Calculated properties

Compound	Symmetry	System	measured	Method	Remark	Cell volume per atom [Å3/atom]
MnNb2Rh3	P4/mmm, #123	-	-	GGA-PBEsol	not the ground state	14.7
ZrTiNi2Ge2	R3m, #160	-	-	PET-OMat-S (machine-learned potential)	-	16.1
W2CrSi2C5	P3m1, #156	-	-	HSE12	doubtful	11.5
HfSe2I2	C2/m	-	-	rVV10	-	32.6
Ba2SbZnN	P4/mmm, #123	-	-	SevenNet-l3i5 (machine-learned potential)	-	30.8
BiCu2Sn4	R-3m	-	-	HSE06 hybrid DFT	-	24.2
rhombohedral Al4C3	-	(10-10) biaxial strain, ε = +2%	unstrained Al4C3 (R-3m): volume = 11.42 Å³/atom (diffraction)	GGA-PBEsol	-	11.8
ZnIn2TiO6	R3, #146	ε_[0001] = -1.5%, uniaxial	-	SevenNet-l3i5 (machine-learned potential)	-	12.3
CaPdAlSi2	I-4m2, #119	(100) biaxial strain, ε = +2.4%	-	r2SCAN+SOC	-	18.1
PdAuNi2Sn8	I4/mmm, #139	-	-	GGA-PBEsol	-	21.7
CaSnS2	P4/mmm, #123	(001) biaxial strain, ε = -1.5%	-	r2SCAN+rVV10	-	22.9
FeRhCoSi	F-43m	-1% uniaxial strain along [001]	-	MACE-MPA-0 (machine-learned potential)	-	12.2
SiGe	Imm2, #44	-	-	GFN1-xTB (tight binding)	-	23.1
CdHg2SSe2	Cmc21	-	-	GGA-PBEsol	-	27.4
Zr4InB2S	P-6m2, #187	-	-	GGA-PBEsol	-	17.6
NaInO2	R3m	-	-	GGA-PBEsol	-	12.7
ScTlTe2	R-3m, #166	-	-	PET-OMat-S (machine-learned potential)	-	32.2
CsMgAgS2	Cmme, #67	(010) biaxial strain, ε = -3%	-	HSE06 hybrid DFT	-	27.1
Hg3SSe2	P31m	-	-	PET-MAD-S 1.6 (machine-learned potential)	-	28.5
YInCO	P6_3mc, #186	-	-	DFT-LDA	-	15.0
rock-salt MgSe	Fm-3m	-3% uniaxial strain along [111]	-	OFR2	-	19.6
1T-SnSe2	P-3m1, #164	ε_[11-20] = +1.5%, uniaxial	unstrained SnSe2 (P-3m1): volume = 25.73 Å³/atom (diffraction)	HSE06+D3(BJ)	-	24.9
Y2ScPt6Pd3	C2/m	-	-	HISS	-	16.6
Zr7TiN4	Imm2	-	-	r2SCAN meta-GGA	-	15.7